1. ZrTiVN$_{3}$ (#156), (11-20)-plane biaxial strain: -3%: DFT-PBE calculated band gap 0.00 eV
2. NiMo (#123), lattice fixed to that of NiCu: rSCAN calculated band gap 0.00 eV
3. SnSiGe2 (P-4m2): MS2 calculated band gap 0.39 eV
4. TaNbV2O10 (Amm2): TPSS calculated band gap 1.58 eV
5. ordered Zr$_{0.5}$Ti$_{0.5}$N (#123), (100)-plane biaxial strain: +1.5%: DFT-PBE calculated band gap 0.00 eV
6. PbAs$_{2}$O$_{6}$ (#162), at 10 gigapascals: hybrid DFT (HSE06) calculated band gap 3.64 eV
7. BiSbSeTe2, sheet, +3.2% uniaxial strain in its plane, at right angles to a shortest lattice vector: HSE06@PBE calculated band gap 0.91 eV
8. magnesium germanium nitride (MgGeN$_{2}$) (#160): hybrid DFT (HSE06) calculated band gap 1.28 eV; vs experiment: MgGeN2 (Pna21): band gap 4.28 eV (film, optical transmittance)
9. ordered Cd$_{0.5}$Zn$_{0.5}$S (#156): HSEsol calculated band gap 2.20 eV
10. MnCoNi2 (Pmm2): AM05 calculated band gap 0.00 eV
11. ordered WS$_{1.25}$Se$_{0.75}$ (#6): optB88-vdW calculated band gap 0.92 eV
12. Zr$_{2}$P$_{2}$ClBr, nanosheet, both in-plane lattice constants changed by +2%: DFT-PBEsol calculated band gap 0.38 eV
13. hafnium orthosilicate (HfSiO$_{4}$) (#65): HSE06@PBE calculated band gap 3.82 eV; vs experiment: HfSiO4 (amorphous): band gap 6.0 eV
14. C14 HfFe2 (P63/mmc), +1.5% uniaxial strain along [0001]: DFT-PBE calculated band gap 0.00 eV
15. In$_{3}$GaSe$_{3}$S (#156): HSEsol calculated band gap 1.08 eV
16. Zn$_{2}$HgS$_{2}$Te (#156): DFT-PBEsol calculated band gap 0.00 eV